{"formula": "SrZnO₂", "sg": "R3̄m", "xc": "DSH", "computed band-gap energy [eV]": 5.29, "experiment": "SrZnO2 (Pnma): band gap = 3.95 eV (nanostructure, optical absorption edge)"}
{"formula": "Na₃LuCl₆", "sg": "R3̄", "xc": "DFT-PBEsol", "computed band-gap energy [eV]": 5.32}
{"formula": "InCuTiCl₆", "sg": "P312", "case": "-1.5% biaxial strain parallel to (0001)", "xc": "r2SCAN0", "computed band-gap energy [eV]": 2.22}
{"formula": "Bi₂S₂Se", "sg": "R3̄m", "xc": "HSE06+D3(BJ)", "computed band-gap energy [eV]": 1.23}